Simulation summary

Calculations on tetragonal Ca2 Sb1 (space group I4/mmm) with r²SCAN yield a volume of 31.6 Å³ per atom. Experiment gives Ca2 Sb1 (I4mm) a volume of 30.04 Å³/atom (diffraction). Calculations on VIrSi (space group F-43m) with r²SCAN yield a volume of 15.5 Å³ per atom. Calculations on tetragonal As2 Ca1 Si1 (space group I-42d) with r²SCAN yield a volume of 24.2 Å³ per atom. Calculations on tetragonal Bi1 In2 K2 Sb1 (space group P4/nmm) with r2SCAN+rVV10 yield a volume of 36.4 Å³ per atom. Calculations on orthorhombic Al1 As1 Si8 (space group Pmn2_1) with r2SCAN+rVV10 yield a volume of 20.6 Å³ per atom. With r²SCAN, we obtain for monoclinic Ca4 Gd4 Nb1 O28 Ta3 Ti4 (space group P2/m) a volume of 12.4 Å³ per atom. With r2SCAN+rVV10, we obtain for K2MgSiTe4 (space group I-42m) a volume of 32.2 Å³ per atom. Calculations on monoclinic Cs2 Ga1 O1 Rb1 S2 (space group P2_1/c) with r²SCAN yield a volume of 30.0 Å³ per atom.